First-principles data

According to SevenNet-l3i5 (machine-learned potential), YBiIn2O6 [P-3m1] (+1.5% biaxial strain in the (0001) plane) has an energy relative to the unstrained cell of 4.060 meV/atom and a mean in-plane stress, positive in tension of 2.779 GPa.

According to SevenNet-0 (machine-learned potential), In3Cu5O4 [Cm] has a volume of 16 Å³/atom.

According to GGA-PBEsol, spinel LiTi2O4 [Fd-3m] has a density of 3.796 g/cm³, a mean distance to the nearest neighbour of 1.987 Å, a lattice constant a of 8.355 Å and a mean distance from the Ti site to its 6 nearest neighbours of 1.992 Å. Experiment gives it a = 8.391 Å (diffraction).

According to PBE+D3, cubic La2O3 has a calculated smallest direct gap of 3.751 eV. Experiment gives La2O3 (C-form, Ia-3) an optical gap of 5.6 eV (film, onset of strong absorption, UV absorption edge).

According to GGA-PBE, HfZrO4 [R-3m] has a formation energy of -3.4 eV/atom.

According to GGA-PBE, In2BNAs2 [P3m1] (at 4.5 gigapascals) has a volume of 20 Å³/atom.

According to LDA, InAl3Sb4 [R3m] (at the lattice parameters of InGa3Sb4) has a mean distance to the nearest neighbour of 2.642 Å and a mean distance from the Al site to its 4 nearest neighbours of 2.643 Å.

According to GGA-PBEsol, SnGe3SSe3 [Pmm2] (at 8 gigapascals) has a longest distance from Se to its first shell of neighbours of 2.855 Å and a change in volume of -10.91 %.

At the GGA-PBE level, NaAgO [F-43m] shows a density of 5.269 g/cm³, a mean distance to the nearest neighbour of 2.468 Å, a lattice constant a of 5.699 Å and a mean distance from the Ag site to its 4 nearest neighbours of 2.468 Å.

According to MACE-MPA-0 (machine-learned potential), Hf2PtNiSn2 [R3m] (-1.5% biaxial strain in the (0001) plane) has a volume of 20 Å³/atom.

According to LDA, cementite-type Co3C (-3.6% uniaxial strain parallel to [100]) has a magnetic moment of 0.6 μB/atom.

According to r²SCAN, YbSi [Cmcm] (+1.6% uniaxial strain parallel to [100]) has a lattice constant a of 4.565 Å, a lattice constant b of 10.48 Å, a lattice constant c of 3.858 Å, a density of 7.235 g/cm³, a mean distance to the nearest neighbour of 2.746 Å and a shortest distance from Si to its first shell of neighbours of 2.422 Å. In experiments on YbSi (Cmcm), a = 4.19, c = 3.77 Å (on the paper's own axes). In experiments on unstrained YbSi (Cmcm), the density is 8.169 g/cm³ (X-ray).

According to mBJ, ScPb2NbO6 [Amm2] has a calculated band gap of 3.3 eV. As measured, ScPb2NbO6 (alloy, Pm-3m) has a band gap of 3.2 eV (optical absorption edge).

At the r²SCAN level, Ta2WGe6 [C222] (at the lattice parameters of V2WGe6) shows a density of states within about 0.2 eV of the Fermi level of 0.256 states/eV per atom.

At the LDA (VWN) level, CdCl2 [P42/mnm] (remark: doubtful: it includes the strain energy of another functional's geometry) shows an energy relative to the Pnnm structure of 6.18 meV/atom.

According to PET-OMat-S (machine-learned potential), Nd2V2O7 [Fd-3m] (under biaxial strain of -3% in the (001) plane) has an energy relative to the unstrained cell of 22.67 meV/atom and a mean in-plane stress, positive in tension of -9.950 GPa.